r2SCAN+rVV10 predicts that trigonal WVSe3Te (P3m1) has a maximum local spin moment of 1.058 μ_B.

PBEsol+U gives trigonal GaMnInF6 (P312) (ε_biax = +3% in the (0001) plane, all other strains zero) a maximum local spin moment of 4.691 μ_B.

DFT (PBEsol) gives cubic Ba2FeTaO6 (barium iron tantalate) (Fm-3m) (remark: not the ground state) a maximum local spin moment of 3.911 μ_B.

DFT (PBEsol) gives tetragonal AgFeS2 (silver iron disulfide) (I-4) a maximum local spin moment of 2.800 μ_B.

PBEsol+SOC gives monoclinic VHfSi2O7 (C2) (under an applied pressure of 3 GPa) a maximum local spin moment of 2.574 μ_B and a maximum absolute local orbital moment of 0.048 μ_B.

TASK predicts that monoclinic Mn4CdSe4Te (Cm) (remark: not the ground state) has a maximum local spin moment of 4.559 μ_B.

PBEsol+SOC gives trigonal Mn2DyO6 (P-31m) a maximum local spin moment of 4.847 μ_B and a maximum absolute local orbital moment of 2.129 μ_B.

HSE06 hybrid DFT gives rhombohedral RuNa2Br6 (R-3) a maximum local spin moment of 1.687 μ_B.

HSE06 hybrid DFT gives tetragonal SnMnN2 (I-42d) (remark: not the ground state) a maximum local spin moment of 4.281 μ_B.

HSE06 hybrid DFT predicts that Sr2FeO3 (Immm) has a maximum local spin moment of 3.537 μ_B. Measurements on Sr2FeO3 (phase not stated) find an ordered moment of 3.1 μB (for Fe).

HISS gives CaCoOS (Cmc21) a maximum local spin moment of 2.488 μ_B. When CaCoOS (P63mc) is measured, the ordered moment is 2.72 μB (for Co, 8 K, neutron powder diffraction).

mTASK predicts that tetragonal FeO2 (iron dioxide) (P42nm) (+1.6% uniaxial deformation along [100], cell otherwise fixed) has a maximum local spin moment of 3.439 μ_B.

HISS predicts that orthorhombic VMgO3 (Cmcm) (-1% axial strain in the [001] direction) has a maximum local spin moment of 0.782 μ_B, an E_strain of 0.989 meV/atom and a σ (uniaxial, tension positive) of -2.316 GPa.

r2SCAN meta-GGA gives triclinic RuLaBa2O6 (P-1) (under an applied pressure of 8 GPa) (remark: not the ground state) a maximum local spin moment of 1.785 μ_B. When RuLaBa2O6 (P-1) at ambient pressure is measured, the ordered moment is 1.96 μB (powder, for Ru, neutron diffraction).

WC gives monoclinic HgMnSr2O2Se2 (Cm) a maximum local spin moment of 4.212 μ_B.

mBEEF predicts that monoclinic GdGaO3 (gadolinium orthogallate) (C2/m) has a maximum local spin moment of 6.825 μ_B.

SCAN predicts that tetragonal SnMnLi2Se4 (I-4) has a maximum local spin moment of 4.391 μ_B.

DFT-LDA predicts that orthorhombic RuNO2F6 (Cmmm) (under an applied pressure of 6 GPa) has a maximum local spin moment of 1.448 μ_B.

B1WC predicts that orthorhombic gadolinium scandium oxide (+1% axial strain in the [100] direction) has a maximum local spin moment of 6.833 μ_B.

LAK predicts that BaMnWO6 (P312) (+1% uniaxial strain along [11-20]) has a maximum local spin moment of 2.892 μ_B.

DFT-LDA predicts that tetragonal InMn2AgTe4 (I-42m) (ε_biax = +1.5% in the (001) plane, all other strains zero) has a maximum local spin moment of 4.629 μ_B.

HSE06 hybrid DFT gives Rb2RuClBr5 (I4mm) a maximum local spin moment of 1.551 μ_B.

HSE06 hybrid DFT gives rhombohedral RhMgF6 (R-3) a maximum local spin moment of 0.792 μ_B.

LAK gives trigonal TiCrSi3C5 (P3m1) a maximum local spin moment of 2.308 μ_B.

DFT (PBEsol) gives monoclinic Cu2Ge3O8 (C2/m) (remark: not the ground state; doubtful: two programs disagree under PBEsol) a maximum local spin moment of 0.626 μ_B.

DFT (PBEsol) predicts that AgNi2AlO4 (I-42m) (+2.4% biaxial strain in the (110) plane) has a maximum local spin moment of 1.490 μ_B, an E_strain of 6.771 meV/atom and a mean in-plane normal stress in the tension-positive convention of 3.894 GPa.

HSE12s gives monoclinic CoAuNa2O4 (Cm) (ε_biax = -0.75% in the (100) plane) a maximum local spin moment of 1.842 μ_B, an E_strain of 0.533 meV/atom and a mean in-plane normal stress in the tension-positive convention of -0.822 GPa.

r2SCAN meta-GGA gives monoclinic VF2Cl2 (P2/c) a maximum local spin moment of 0.837 μ_B.

LDA+U predicts that rhombohedral GdAlO3 (gadolinium orthoaluminate) (R-3c) has a maximum local spin moment of 6.864 μ_B. Experimentally, GdAlO3 (Pnma) has an ordered moment of 6.1 μB (for Gd, below 0.83 of the Néel temperature, neutron diffraction).

rVV10+U predicts that double perovskite HoBa2SbO6 (ε_biax = -4.5% in the (001) plane) (remark: not the ground state) has a maximum local spin moment of 3.919 μ_B.

rVV10 predicts that α-AuO2F6 (under an applied pressure of 2 GPa) has a maximum local spin moment of 0.320 μ_B.

HSEsol gives corundum-type V2O3 (R-3c) (-3.6% biaxial strain in the (10-10) plane, other dimensions held) a maximum local spin moment of 1.605 μ_B, an E_strain of 47.52 meV/atom and a mean in-plane normal stress in the tension-positive convention of -23.05 GPa. In the lab, unstrained V2O3 (R-3c) shows an ordered moment of 1.2 μB (for V).